Simulation summary

We ran LDA on Tl3TaS4 (I-43m, cubic) and found that its calculated lowest direct bandgap is 2.187 eV. Experimentally, it has a band gap of 2.6 eV.
When PdPt5Ag2 (P2/m) is calculated with r²SCAN, the volumetric mass density is 17.28 g/cm³, the ⟨d_NN⟩ is 2.766 Å, the lattice parameter a is 4.792 Å, the cell length b is 2.771 Å, the unit cell dimension c is 9.532 Å and the angle between the a and c axes of the conventional cell is 99.78 deg.
When Ti3Sn (Pm-3m, cubic) (+1% axial strain in the [111] direction) is calculated with HSEsol (remark: without LO-TO splitting), the maximum zone-center phonon frequency (no LO-TO splitting) is 267 cm-1.
When Hf2SnN (R3m) is calculated with PET-OMat-S (machine-learned potential), the ΔH_f is -1.05 eV atom⁻¹.
We ran GGA-PBEsol on CoPdP (P4/nmm, tetragonal) and found that its calculated electronic band gap is 0.00 eV.
We ran rVV10 on Rh2Cl2IBr3 (P1, triclinic) and found that its conduction-band effective mass is 1.05 m_0.
When Cs4Rb2OTe2 (C2/m, monoclinic) is calculated with r2SCAN+D3(BJ)-ATM, the ΔH_f is -1.25 eV atom⁻¹.
When CdPbC4N4S4 (C2) is calculated with r²SCAN (remark: doubtful: it relaxed to a cell whose proportions differ from the given one's by over 8%; without LO-TO splitting), the maximum zone-center phonon frequency (no LO-TO splitting) is 2055 cm-1.
When AlGa3Se4F4 (P3m1, trigonal) is calculated with rVV10, the C13 is 16.72 GPa, the C33 is 38.40 GPa, the C44 is 10.94 GPa and the Poisson's ratio (Voigt–Reuss–Hill average) is 0.277.
When Zr3N2S (P63/mmc, hexagonal) is calculated with GGA-PBEsol, the atomic volume is 13.5 Å³ per atom.
We ran SG4 on CaAu2GaGe (I4mm, tetragonal) and found that its atomic volume is 19.9 Å³ per atom.
When Mg2ZnCd2O5 (Imm2, orthorhombic) is calculated with GGA-PBEsol, the ΔH_f is -1.74 eV atom⁻¹.
When BaCa2SeO6 (R-3, rhombohedral) ((0001)-plane biaxial strain: -1%) is calculated with PET-OMat-S (machine-learned potential) (remark: without LO-TO splitting), the maximum zone-center phonon frequency (no LO-TO splitting) is 650 cm-1.
When CdPbSe2 (P4/mmm) is calculated with RPA@r2SCAN, the ΔH_mix relative to PbSe (Fm-3m) and CdSe (Fm-3m) is 75.38 meV/atom.
We ran HISS on CaAg2SiSe2S2 (C2) and found that its calculated electronic band gap is 1.67 eV.
When SrNbNO2 (I4cm, tetragonal) is calculated with r²SCAN, the atomic volume is 13.4 Å³ per atom.
We ran HSE on Ba2TiSnO6 (Fm-3m, cubic) (P = 6 GPa) and found that its atomic volume is 12.9 Å³ per atom.
When Na2H2ClF3 (Pm, monoclinic) ((001)-plane biaxial strain: +1.5%) is calculated with sX-LDA, the calculated electronic band gap is 5.54 eV.
We ran optB88-vdW on MgNb2O5 (Cmcm) (remark: doubtful: the gap is so narrow that the bands may be crossed or inverted) and found that its calculated lowest direct bandgap is 0.170 eV.
When InAl3SbAs3 (P3m1, trigonal) is calculated with r²SCAN, the lowest zone-center optical phonon frequency (negative if imaginary) is 44.47 cm-1.
We ran r2SCAN+rVV10 on GeIBr2 (C2/m, monoclinic) (P = 8 GPa) and found that its calculated electronic band gap is 1.85 eV.
When BAl2P2As (P3m1, trigonal) is calculated with LDA, the ΔH_f is -0.19 eV atom⁻¹.
We ran LDA on Ru2GaAl (Fm-3m, cubic) and found that its lowest zone-center optical phonon frequency (negative if imaginary) is 174.9 cm-1.
We ran HSE12 on hexagonal Fe3Sn (+1% axial strain in the [1-100] direction) and found that its calculated electronic band gap is 0.00 eV.
We ran r2SCAN+D3(BJ) on CuZnCl3 (Cmc21) and found that its atomic volume is 21.3 Å³ per atom.
We ran r2SCAN+rVV10 on GaScSeTe2 (R-3m, rhombohedral) and found that its lowest zone-center optical phonon frequency (negative if imaginary) is -56.44 cm-1.
When K2TeO4 (I4/mmm, tetragonal) (same cell size and shape as Rb2TeO4) is calculated with r²SCAN (remark: doubtful: two programs disagree under PBEsol), the calculated electronic band gap is 1.59 eV.
We ran PBEsol+D3(BJ) on KRbMg2Ag2Te4 (C222, orthorhombic) and found that its atomic volume is 28.1 Å³ per atom.
When Ga2AsSb (P3m1, trigonal) (P = 6 GPa) is calculated with r²SCAN (remark: without LO-TO splitting), the maximum zone-center phonon frequency (no LO-TO splitting) is 283 cm-1.
We ran r²SCAN on KH (P63/mmc) and found that its atomic volume is 22.4 Å³ per atom. Measurements on KH (Fm-3m) find a volume of 23.15 Å³/atom (diffraction).
We ran GGA-PBEsol on Ti7Ge (Pm-3, cubic) and found that its lowest zone-center optical phonon frequency (negative if imaginary) is 90.46 cm-1.
We ran GAM on MgHg2ZnSe4 (R3m, rhombohedral) (remark: without LO-TO splitting) and found that its maximum zone-center phonon frequency (no LO-TO splitting) is 270 cm-1.